Simulation summary

Compound	Symmetry	System	experiment	Theory	Average volume per atom [A^3/atom]
Fe1 Hf1 Mg1 O6 V1	R3	-	-	r2SCAN+U	10.8
Cu3ZrO4	P1	-	-	r²SCAN	11.6
N3 Ta5	P2₁	-	-	r²SCAN	12.8
Pd3 Ru2 Sb5	P2₁2₁2₁	nonmagnetic calculation	-	r2SCAN+rVV10	19.4
Ba1 I6 K1 Mg1 Na1	Cc	-	-	r²SCAN	44.5
O3 Sr2 Ti1	Immm	-	-	r²SCAN	15.3
Ge5 O1 Se4	P-3	-	-	r2SCAN+rVV10	22.3
Mg2 Ti3	P4/nmm	-	-	r²SCAN	19.1
Ga1 O4 Ru1	Cmmm	-	-	r²SCAN	10.4
manganite (MnO(OH))	-	-	volume 8.45 Å³/atom (diffraction)	r2SCAN+U	8.5
GaSiAsO5	P21/c	-	-	r2SCAN+rVV10	14.0
Co1 Fe1 Mg1 Sc3	R3m	-	-	r²SCAN	18.8
Ba2 Cr1 O6 Ru1	P-6m2	-	-	r²SCAN	13.4
Na1 Nb1 O6 Rh2	R3	-	-	r²SCAN	11.1
Fe17 O32 Rb14	R32	-	-	r2SCAN+U	17.0
Al4 Fe3 Si1	C2/c	nonmagnetic calculation	-	r²SCAN	12.3
O6 Ru1 V2	P-1	-	-	r2SCAN+U	11.8
CaPtO3	Pnma	no spin	CaPtO3 (Cmcm): volume 11.40 Å³/atom (diffraction)	r2SCAN+rVV10	11.4
In1 Mo2 Ti1	Fm-3m	-	-	r²SCAN	17.1
Cl1 Co1 O3 Sr2	Cmme	-	Cl1 Co1 O3 Sr2 (P4/nmm): volume 15.22 Å³/atom (diffraction)	r2SCAN+U+rVV10	15.4
N12 Na1 Sr5 Ti4 V2	P4mm	-	-	r²SCAN	14.1
As2 Co2 Ge1 Na3 Ni1	Pmmn	nonmagnetic calculation	-	r²SCAN	17.5
Mn1 Ni1 Sc6	P2₁/m	-	-	r²SCAN	21.3
As4 Cr1 Mg5	P-3m1	-	-	r2SCAN+rVV10	20.2